Simulation summary

Calculations on C40 TiSi2 in P6222 (at 3 GPa) with DFT-PBEsol yield a cell volume per atom of 14 Å³/atom. Experimentally, TiSi2 (Fddd) at ambient pressure has a volume of 14.14 Å³/atom (diffraction). Calculations on FeTa2Si2 in P4/mbm (2 GPa) with r²SCANh (remark: doubtful) yield a calculated energy gap of 0.4 eV. Calculations on ordered Ba2.5Sr0.5Ti2O7 in Amm2 (3 GPa) with PET-OMat-S (machine-learned potential) yield a cell volume per atom of 14 Å³/atom. Calculations on Ni2Mo3Nb4 in P-3m1 (under uniaxial strain of -0.75% in the [1-100] direction) with DFT-PBEsol yield a calculated energy gap of 0.0 eV. Calculations on NiPt5P in P4/mmm with PBEsol+DMFT yield a long-time d-shell moment in the paramagnet (maximum over sites) of 0.569 μB, a max. instantaneous d moment of 1.070 μB and a quasiparticle mass enhancement of 1.471. With DFT (LDA), we obtain for GaIn5As3Sb3 in P3m1 (remark: doubtful: it includes the strain energy of another functional's geometry) a ΔE_f of -0.1 eV per atom. Calculations on In2Ir2La in I4/mmm with DFT-HSE06 yield a compression modulus of 111 GPa. Calculations on NiCsS2 in Immm with PET-OMat-S (machine-learned potential) (remark: without LO-TO splitting) yield a top zone-centre optical mode of 358 cm^-1.